Calculated properties

Crystal	Symmetry	System	Theory	E_f [eV per atom]	experiment
Li2TeCl6	#162	-	r2SCAN+rVV10	-1.38	-
GdVF6	#225	-	r2SCAN+U	-3.74	-
RuNb15N16	#8	spin polarisation off	r2SCAN meta-GGA	-1.17	-
hexagonal perovskite Ba5Nb4O15	-	-	r2SCAN meta-GGA	-3.21	-
Hf3NbO	#221	-	r2SCAN+rVV10	-1.12	-
LaSbO	#11	-	r2SCAN meta-GGA	-2.47	-
CsK2Sb2Br9	P-3m1	-	r2SCAN+rVV10	-1.26	-
AgCuMg28Al2O32	#65	-	r2SCANh	-2.84	-
perovskite strontium ferrate(IV)	-	-	r2SCAN+rVV10	-2.35	-
BeGeN2	Pna21	-	r2SCAN meta-GGA	-0.76	-
bixbyite scandium(III) oxide	-	-	r2SCAN+rVV10	-3.91	formation enthalpy -1909 kJ/mol (C-type (bcc), 298.15 K)
Zn32S31	#160	spin polarisation off	r2SCAN meta-GGA	-0.93	-
MgSiO3	C2/c	-	r2SCAN meta-GGA	-2.93	MgSiO3 (orthoenstatite, Pbca): formation enthalpy -1546 kJ/mol (298 K)
TmFe3Si2	#59	-	r2SCAN meta-GGA	-0.43	-
BaPtP	#198	-	r2SCAN meta-GGA	-1.26	-
monticellite (calcium magnesium orthosilicate)	#62	-	r2SCAN meta-GGA	-3.22	formation enthalpy -2263.1 kJ/mol (monticellite, 298 K)
LuFe2	#194	-	r2SCAN meta-GGA	-0.04	-
Er2Co2Sn	#71	-	r2SCAN meta-GGA	-0.39	-
HfTi2AlN	#63	-	r2SCAN meta-GGA	-1.08	-
TcNi	#123	-	r2SCAN meta-GGA	0.20	-
Zn3SeS2	#36	-	r2SCAN+rVV10	-0.92	-
B2 ScAg	#221	-	r2SCAN meta-GGA	-0.27	formation enthalpy -52.5 kJ/mol
Bi2Te3 (bismuth(III) telluride)	#62	-	HSE06+D3	-0.21	Bi2Te3 (R-3m): formation enthalpy -79.21 kJ/mol (powder, 298 K, EMF of concentration cells)
InHf3N2	#194	-	r2SCAN meta-GGA	-1.40	-
Y3BiS6	#11	-	r2SCAN+rVV10	-1.91	-
Y2ZnSe4 spinel	-	-	r2SCAN+rVV10	-1.75	-
NiRu2Al3	#65	-	r2SCAN meta-GGA	-0.78	-
CdTi(BO3)2	#148	-	HSE06 hybrid DFT	-2.47	-
La4Ti3O12	R-3	-	r2SCAN meta-GGA	-3.65	-
RhZr7Ge8O32	#82	-	r2SCAN meta-GGA	-2.55	-
TlB15As8P8	#5	-	r2SCANh	-0.15	-
FeB-type NdPt	-	-	r2SCAN meta-GGA	-1.25	formation enthalpy -208.8 kJ/mol (direct synthesis calorimetry at 1477 K)